Simulation summary

r2SCAN+D4 run on Si2H6BrCl (P-1) finished: magnetic moment per atom = 0.00 μ_B/atom
r2SCAN+rVV10 run on Rb2Te2 (P4/mbm) finished: magnetic moment per atom = 0.00 μ_B/atom
PBE run on CsScO2 (cesium scandium oxide) (Cmce) finished: magnetic moment per atom = 0.00 μ_B/atom
r2SCAN+rVV10 run on Eu(PF6)F (Cm) (remark: the magnetic order is undecided) finished: magnetic moment per atom = 0.78 μ_B/atom
r2SCAN+rVV10 run on PdCl2 (palladium chloride) (P42/m) finished: magnetic moment per atom = 0.00 μ_B/atom
r2SCANh run on Hg3(BO3)2 (R-3c) finished: magnetic moment per atom = 0.00 μ_B/atom
r2SCAN run on TiO2 (titanium oxide) (Pmmn) finished: magnetic moment per atom = 0.00 μ_B/atom
r2SCAN run on Rb2LaNb2O7 (Cmcm) finished: magnetic moment per atom = 0.00 μ_B/atom
r2SCAN run on V3O7 (vanadium oxide) (Cm) finished: magnetic moment per atom = 0.00 μ_B/atom
r2SCAN run on Pr4Cu2O7 (praseodymium copper oxide) (C2/m) (remark: 4f moments left out) finished: magnetic moment per atom = 0.00 μ_B/atom
r2SCAN run on BaBiO(BO3) (C2/m) finished: magnetic moment per atom = 0.00 μ_B/atom
PBE run on FeCl2 (iron chloride) (R-3) finished: magnetic moment per atom = 0.44 μ_B/atom [experiment: FeCl2 (R-3m): saturation moment per atom = 1.467 μB (single crystal, in a saturating field, 4.2 K, saturation magnetisation above the metamagnetic transition)]
r2SCAN run on Cu5Fe3Cr2S10 (copper iron chromium sulfide) (P1) finished: magnetic moment per atom = 0.00 μ_B/atom
r2SCAN run on Ca3Pt2Zn2P4 (calcium platinum zinc phosphide) (P-3m1) finished: magnetic moment per atom = 0.00 μ_B/atom
r2SCAN run on Ho3WN4 (Pm-3m) (remark: 4f moments left out) finished: magnetic moment per atom = 0.00 μ_B/atom
PBE run on Eu3S2F4 (I4/mmm) finished: magnetic moment per atom = 2.11 μ_B/atom